Calculated properties

Compound & Space group & Case & Theory & Remark & Result & expt. \\
\hline
monoclinic BaNi2As2(001) slab & C2/m & 7.8 Å film & DFT (PBEsol) & - & mean distance to the closest neighbouring atom 2.478 Å; vertical distance between the film's topmost and bottommost nuclei 6.639 Å; shortest nearest-neighbor distance 2.280 Å & - \\
beta-AlF3 & - & substitutional germanium impurity at the aluminum site (site 1 of 2), 1 in 6 & DFT (PBEsol) & doubtful & ΔE_sub 6.49 eV & - \\
monoclinic ordered InP0.6As0.4 & Cm & substitutional germanium impurity at the arsenic site (site 2 of 2), 1 in 6 & DFT (PBEsol) & - & calculated occupied-unoccupied gap 0.000 eV & - \\
Pb2Ti2P3F3 & P2/m & Si substituting for P (site 1 of 2), 1 in 9 & PET-OMAD-S (machine-learned potential) & - & ΔE_sub 1.25 eV & - \\
LaScO3 & P63/mmc & (10-10) surface, 6.5 Å film & DFT (PBEsol) & - & electron affinity 2.06 eV & - \\
VF4 & - & substitutional oxygen impurity at the fluorine site (1-fold site) in a sheet, 6.25% O & DFT-LDA & - & ionization energy 7.52 eV & - \\
monoclinic Cd6TeS3Se2 & Cm & - & DFT (r2SCAN) & - & atomic volume 28.0 Å^3/atom & - \\
rhombohedral LiAuF6(10-10) slab & R-3 & 4.3 Å film & DFT (PBEsol) & - & surface formation energy 0.50 J/m2 & - \\
zinc-blende Sn0.5Ge0.5(110) slab & - & 10.8 Å film, hydrogen-capped & MS2 & - & electron affinity 3.85 eV & - \\
trigonal GeSi5C5Sn & P3m1 & - & GFN1-xTB (tight binding) & - & electronic density of states near the Fermi level (within about 0.4 eV) 0.078 states/eV per atom & - \\
tetragonal Fe2Pt3Ni3 & P4mm & - & DFT (PBE) & - & a 3.796 Å; lattice parameter c 7.307 Å & - \\
tetragonal ordered Zn0.5Cd0.5Se & P-4m2 & - & DFT (PBEsol) & - & atomic volume 25.0 Å^3/atom & - \\
ordered Sn0.5Ge0.5S2 & - & substitutional aluminum impurity at the germanium site in a sheet, 25% Al & hybrid DFT (HSE06) & - & calculated largest gap near E_F 1.388 eV; calculated occupied-unoccupied gap 0.255 eV; largest single-site spin moment (m_max) 0.072 μ_B & - \\
trigonal GeSi3C3Sn & P3m1 & - & GFN1-xTB (tight binding) & - & electronic density of states near the Fermi level (within about 0.4 eV) 0.091 states/eV per atom & - \\
monoclinic TiSnSe4 & C2/m & - & PBE+D3(BJ) & - & electronic density of states near the Fermi level (within about 0.2 eV) 0.338 states/eV per atom & - \\
2H-WS2 & P63/mmc & sheet, 5 layers & HSE06@PBE & - & ionization energy 5.33 eV & WS2 (R3m): ionisation energy = 5.74 eV (film, 1 layer) \\
Cd3HgS4 & P3m1 & - & HSE06@PBE & - & calculated largest gap near E_F 1.521 eV; calculated occupied-unoccupied gap 1.521 eV & - \\
cubic Rb2KScH6(110) slab & Fm-3m & 6.5 Å film & DFT (PBEsol) & - & calculated minimum vertical band gap 2.869 eV & - \\
orthorhombic KMg2Zn2AsO3 & Amm2 & - & WC & - & m_e* 0.08 m₀ & - \\
tetragonal Zr3WO8 & P-4m2 & - & DFT-LDA & - & electronic density of states near the Fermi level (within about 0.4 eV) 0.291 states/eV per atom & - \\
hexagonal La2O3 & P-3m1 & neutral interstitial lithium, under +1% of biaxial strain in the (0001) plane, 30-atom cell & DFT (PBE) & - & max. displacement of host atoms 0.399 Å & - \\
trigonal MnFe2Ni9(0001) slab & P-3m1 & 12.1 Å film & DFT (PBEsol) & - & magnetic moment 1.21 μB/atom & - \\
cubic CsAlO2 & Fd-3m & - & DFT (PBE) & - & a 8.213 Å & a = 8.098 Å (diffraction) \\
monoclinic ordered Mg3Sb1.5As0.5 & Cm & - & DFT (PBE) & - & maximum phonon frequency at Γ (simulation cell) 295.1 cm^-1 & - \\